First-principles data

We ran GFN1-xTB (tight binding) on a free-standing 2D crystal of Mo4S6TeSe (+3% biaxial strain in its plane) and found that its calculated minimum vertical band gap is 1.099 eV. When monoclinic Ta3WC2N2 (No. 8) (+2.4% biaxial strain in the (100) plane) is calculated with TPSS, the density of electronic states g(E) within roughly 0.2 eV on either side of the Fermi level is 0.414 states/eV per atom. When tetragonal ordered Cd0.5Hg0.5I2 (No. 115) is calculated with PET-MAD-S 1.6+D3(BJ) (machine-learned potential) (remark: without LO-TO splitting), the ω_max(Γ) is 163 cm⁻¹. When orthorhombic GeSc2SeTe3 (No. 44) (-0.8% uniaxial strain along [010]) is calculated with PET-OMat-S (machine-learned potential), the cell volume per atom is 28.3 Å³ per atom. We ran PBEsol on orthorhombic AuCuSn2 (No. 51) and found that its E_f is -0.12 eV atom⁻¹. We ran SevenNet-l3i5 (machine-learned potential) on monoclinic CoPtNi2Si4 (No. 6) and found that its isotropic shear modulus μ (Hill approximation) is 50.13 GPa, its Young's modulus E in the Hill approximation is 136.6 GPa, its polycrystalline Poisson's ratio ν (Hill average) is 0.362, its polycrystalline longitudinal elastic wave velocity vl is 5.440 km/s, its polycrystalline shear wave velocity is 2.530 km/s and its θD from the mean sound velocity is 362.4 K. We ran PBE on monoclinic ZrMoSi4 (No. 3) and found that its cell volume per atom is 15.0 Å³ per atom. When orthorhombic SnSi3C2Ge2 (No. 25) (+1.2% biaxial strain in the (100) plane) is calculated with PBE+D3, the density of electronic states g(E) within roughly 0.2 eV on either side of the Fermi level is 0.230 states/eV per atom. When rock-salt strontium monotelluride (No. 225) (-3.6% biaxial strain in the (111) plane, other dimensions held) is calculated with GW (G₀W₀@PBE), the calculated band gap is 2.39 eV. When unstrained SrTe (Fm-3m) is measured, the smallest direct gap is 3.6 eV (optical spectroscopy). When orthorhombic Ca2CdGe (No. 69) is calculated with LDA (VWN), the density of electronic states g(E) within roughly 0.2 eV on either side of the Fermi level is 0.360 states/eV per atom. We ran r2SCAN on hexagonal NbWCo4 (No. 187) and found that its density is 11.77 g/cm3, its avg. NN distance rNN is 2.455 Å, its lattice constant a is 4.676 Å, its unit cell dimension c is 7.639 Å and its average distance from the Nb site to its 16 nearest neighbors is 2.778 Å. We ran EAM (force field) on CoCu (P-6m2) and found that its incompressibility is 141 GPa. When NaGaSi2O6 clinopyroxene (+2.25% uniaxial strain along [100]) is calculated with PBE, the cell volume per atom is 11.1 Å³ per atom. Experimentally, unstrained NaGaSi2O6 (C2/c) has a volume of 10.42 Å³/atom (235 K, diffraction). When rhombohedral ScBi2AlO6 (No. 146) (+3% biaxial strain in the (0001) plane, other dimensions held) is calculated with PBEsol, the calculated minimum vertical band gap is 2.978 eV. We ran GFN1-xTB (tight binding) on trigonal ordered Sn0.125Ge0.625Si0.25 (No. 156) and found that its cell volume per atom is 24.6 Å³ per atom. When hcp indium metal is calculated with LDA, the lowest Γ-point phonon frequency excluding acoustic modes (imaginary reported as negative) is 18.95 cm⁻¹. When hexagonal LaCrGe3 (No. 194) (+3% uniaxial strain along [11-20], other dimensions held) is calculated with PBE, the density of electronic states g(E) within roughly 0.2 eV on either side of the Fermi level is 0.414 states/eV per atom, the spin polarization around the Fermi energy is -29.65 %, the largest atomic spin magnetic moment is 1.630 μB, the strain-induced change in total energy is 9.432 meV per atom and the uniaxial stress (tension positive) is 5.246 GPa. In experiments on unstrained LaCrGe3 (hexagonal BaNiO3-type, P63/mmc), the ordered moment is 1.22 μB (for Cr, neutron diffraction). When Hg5SSe2Te2 (R3m) is calculated with revPBE, the E_f is -0.35 eV atom⁻¹. We ran PBE on monoclinic ordered Sn0.5Si0.5O2 (No. 3) (+2% biaxial strain in the (001) plane) and found that its lattice constant a is 5.970 Å, its cell length b is 5.247 Å, its unit cell dimension c is 9.391 Å, its density is 3.570 g/cm3, its avg. NN distance rNN is 1.725 Å and its shortest Si nearest-neighbour distance is 1.625 Å. When monoclinic Co3Cu (No. 12) is calculated with PBE, the cell volume per atom is 11.2 Å³ per atom. When InGa3O6 (R32) is calculated with GFN1-xTB (tight binding), the cell volume per atom is 11.1 Å³ per atom. We ran HSE06 on rhombohedral BaGeF6 (barium fluorogermanate) (No. 166) (+2.4% biaxial strain in the (0001) plane) and found that its calculated minimum vertical band gap is 7.879 eV. We ran PBE+D3(BJ) on hexagonal SbTaP2I2 (No. 187) and found that its density of electronic states g(E) within roughly 0.2 eV on either side of the Fermi level is 0.458 states/eV per atom. We ran PBE on PbGe2SiO8 (C2) (+1% uniaxial strain along [100], other dimensions held) and found that its strain-induced change in total energy is -0.027 meV per atom and its uniaxial stress (tension positive) is 0.232 GPa. When Ca2CuO3 (Immm) (+3.6% shear strain between [001] and [100]) is calculated with r2SCAN, the avg. NN distance rNN is 2.053 Å, the shortest O nearest-neighbour distance is 1.896 Å and the distance from oxygen to the furthest atom in its first coordination sphere is 1.943 Å. We ran PW91 on tetragonal CrFeNiZn (No. 99) and found that its net magnetization is 1.72 Bohr magnetons per atom. We ran SCAN on In3AlP4 (R3m) (remark: doubtful: it includes the strain energy of another functional's geometry) and found that its E_f is -0.41 eV atom⁻¹. When CdMg3STe3 (Pmm2) is calculated with PET-MAD-S 1.6 (machine-learned potential), the lowest Γ-point phonon frequency excluding acoustic modes (imaginary reported as negative) is 36.79 cm⁻¹. We ran MACE-MPA-0 (machine-learned potential) on tetragonal Sc2Pd3Al3 (No. 115) (+0.75% biaxial strain in the (001) plane) and found that its strain-induced change in total energy is 0.827 meV per atom and its mean biaxial stress (tension positive) is 1.076 GPa. When Sc3InGa2N6 (Cm) (+1.5% biaxial strain in the (001) plane) is calculated with r²SCAN+rVV10, the me* is 0.51 m_0. We ran r2SCAN on chalcopyrite silver gallium diselenide and found that its cell volume per atom is 24.9 Å³ per atom. In the lab, it shows a volume of 24.26 Å³/atom (diffraction). We ran HSE06@PBE on orthorhombic InAlPSb (No. 25) (+1.2% uniaxial strain along [001]) and found that its calculated minimum vertical band gap is 0.818 eV.